Simulation summary

Formula	Space group	Case	Method	Remark	Result	observed
FePtNiCu	I-4m2	-	DFT-PBEsol	-	volume 12 Å³/atom	-
Ir3Fe3Cu2	Cmmm	(001) biaxial strain, ε = -1.2%	DFT-PBEsol	-	a 7.014 Å; length of lattice vector b 7.441 Å; c 3.770 Å; volumetric mass density 14.71 g/cc; average nearest-neighbor distance 2.527 Å; minimum first-shell coordination distance d_min of Cu 2.556 Å	-
V2IrRh	Cmmm	[100]–[001] shear strain: +5.4%	DFT (r2SCAN)	-	average nearest-neighbor distance 2.460 Å; minimum first-shell coordination distance d_min of Ir 2.583 Å; largest Ir–ligand distance in the first coordination shell 2.912 Å	-
NiZrGeAs	P4/nmm	at 2 GPa	DFT-PBEsol	-	volumetric strain -1.353 %	-
Ti4AuAsN2	P-6m2	-	DFT (LDA)	-	N(E) within ~0.2 eV of E_F 0.485 states/eV per atom	-
AlMoCo10	R-3	-	DFT-PBEsol	-	volume 11 Å³/atom	-
Co2WSi3	P-4m2	-	DFT-PBEsol	-	Hill-averaged shear modulus G_H 107.6 GPa; VRH Young's modulus 276.9 GPa; elastic stiffness coefficient c11 386.5 GPa; elastic stiffness coefficient c12 109.2 GPa; elastic stiffness coefficient c13 146.9 GPa; elastic stiffness coefficient c33 365.3 GPa	-
Pb2ZnSnS4	R-3m	-	DFT-PBEsol	-	E_form -0.5 eV per atom	-
Cd2NF	I4_1/amd	-	DFT (LDA)	doubtful: it includes the strain energy of another functional's geometry	E_form -0.6 eV per atom	-
IrSbTe	P2_13	(111) biaxial strain, ε = +1%	MACE-MPA-0+D3(BJ) (machine-learned potential)	-	volume 22 Å³/atom	-
Ti2Co3Cu2	R3m	-	DFT (r2SCAN)	-	net magnetic moment μ 0.7 μ_B/atom	-
CoNi2Sn	P4/mmm	-	PET-OMat-S (machine-learned potential)	-	Hill-averaged shear modulus G_H 75.02 GPa; VRH Young's modulus 194.5 GPa; elastic stiffness coefficient c11 224.3 GPa; elastic stiffness coefficient c12 135.0 GPa; elastic stiffness coefficient c13 118.7 GPa; elastic stiffness coefficient c33 237.8 GPa	-
XeC2O4F2	C2/m	under 1.5 GPa	HSE06+D3(BJ)	-	theoretical band gap 4.7 eV	-
Fe2CoNi9	P4/mmm	-	DFT (r2SCAN)	-	net magnetic moment μ 1.2 μ_B/atom	-
TaMoSi3C5	P3m1	-	hybrid DFT (HSE06)	doubtful: it includes the strain energy of another functional's geometry	E_form 0.0 eV per atom	-
Nb5Mn	P4/mmm	-	PET-OMat-S (machine-learned potential)	-	volume 17 Å³/atom	-
Mg2SnCdSe4	C2/m	(010) biaxial strain, ε = -1.5%	DFT (r2SCAN)	-	E_strained − E_unstrained 4.010 meV per atom; average of the two in-plane principal stresses (tension taken as positive) -1.829 GPa	-
ordered GaP0.8As0.2	R-3m	-	DFT-PBEsol	-	theoretical band gap 0.0 eV	GaP0.8As0.2 (alloy, F-43m): band gap 2.2 eV (300 K)
ZrTiPd2	P4/mmm	-1.5% biaxial strain in the (001) plane	hybrid DFT (HSE06)	-	theoretical band gap 0.0 eV	-
Na3ClI2	Imm2	-	DFT-PBEsol	-	bulk elastic modulus 12 GPa	-
Mg2LaTaO6	R-3	-	AM05	-	conduction-band effective mass 1.39 m₀	-
TaRh2Co	Ama2	-	DFT (r2SCAN)	without LO-TO splitting	top zone-centre optical mode 268 cm⁻¹	-
KYS2	P6_3/mmc	-	CHGNet 0.3.0 (machine-learned potential)	-	volume 26 Å³/atom	KYS2 (R-3m): volume 25.54 Å³/atom (293 K, diffraction)
4H-SiC	P63mc	-	DFT-PBEsol	-	conduction-band effective mass 0.35 m₀	electron mass 0.36 m_e (4H, 300 K)